Calculated properties

With rVV10, we obtain for orthorhombic CClN [Pmmn] (under an applied pressure of 4.5 GPa) an atomic volume of 15.4 Å³/atom. In the lab, CClN (Pmmn) at ambient pressure shows a volume of 21.63 Å³/atom (diffraction). With PET-OMAD-S+D3(BJ) (machine-learned potential), we obtain for rhombohedral Sb2Se2Te [R-3m] (uniaxial strain ∥ [0001]: +2%) an atomic volume of 26.4 Å³/atom. In experiments on unstrained Sb2Se2Te (R3m), the volume is 28.79 Å³/atom (diffraction). With r2SCAN+SOC, we obtain for tetragonal Cu5Au2Al [I4/mmm] an atomic volume of 13.3 Å³/atom. Calculations on NbSnPtTe6 [R3] (+1% biaxial strain in the (0001) plane) with rVV10 yield an atomic volume of 30.8 Å³/atom.